r²SCAN run on MgCu₂SnTe₄ (I4̄2m) (remark: doubtful) finished: average electron effective mass = 0.07 mₑ
SCAN run on Rb3TaS4 (I-43m), on the lattice of Rb3TaSe4 finished: calculated band gap E_g = 3.00 eV
HSE12 run on C15 ZrCo₂ (Fd3̄m), biaxially strained by +1% in the (001) plane finished: V/N = 13.3 A^3/atom [experiment: unstrained ZrCo2 (Fd-3m): volume 13.89 Å³/atom (diffraction)]
rVV10 run on C₆HI₂N₃O₆ (C2) (remark: without LO-TO splitting) finished: ω_max(Γ) = 3123 cm^-1
GGA-PBEsol run on CrBi₄Te₇ (C2/m), biaxially strained by +0.8% in the (010) plane finished: longest Te bond length in the first coordination shell = 3.345 angstrom, strain perpendicular to the (010) plane = -0.639 %
GGA-PBEsol run on Ta₁₅Ru (Pm3̄m), pressure: 2.5 GPa finished: N(E) within ~0.4 eV of E_F = 1.135 states/eV per atom
SevenNet-l3i5 (machine-learned potential) run on KYFeCl₆ (P312) finished: E_form = -1.74 eV atom⁻¹
GGA-PBEsol run on TiMoNi₄Ag₂ (P4̄m2) finished: N(E) within ~0.2 eV of E_F = 1.437 states/eV per atom, spin polarisation in the vicinity of the Fermi level = 40.32 %, largest local magnetic moment (spin contribution) = 1.318 μB
HSE run on TiNi6Ga (P4/mmm), +3.6% shear strain between [100] and [001] finished: calculated band gap E_g = 0.00 eV
DFT-LDA run on NiAs-type TiS finished: N(E) within ~0.2 eV of E_F = 0.662 states/eV per atom, average Fermi velocity = 2.655 10⁵ m/s
SevenNet-l3i5 (machine-learned potential) run on MoCo₃Si₂ (P4/mmm) (remark: without LO-TO splitting) finished: ω_max(Γ) = 356 cm^-1
v2-sregTM run on PbSnZnSe₃ (I4mm) (remark: doubtful: the average over energy may be far from the value at the Fermi level itself, and can even change the other way) finished: N(E) within ~0.2 eV of E_F = 0.110 states/eV per atom
PET-OMat-S (machine-learned potential) run on MgSn2HgSe4 (P2/m) finished: E_form = -0.51 eV atom⁻¹
r²SCAN run on V₄Pd₅Pt₃ (C2), biaxially strained by +3% in the (001) plane finished: N(E) within ~0.4 eV of E_F = 0.794 states/eV per atom, average of the two in-plane principal stresses (tension taken as positive) = 6.559 GPa
r²SCAN run on HfZrPtS₆ (P3m1) (remark: doubtful: it includes the strain energy of another functional's geometry) finished: E_form = -1.36 eV atom⁻¹
r²SCAN run on CaAg2Se4 (I41/a) finished: V/N = 24.7 A^3/atom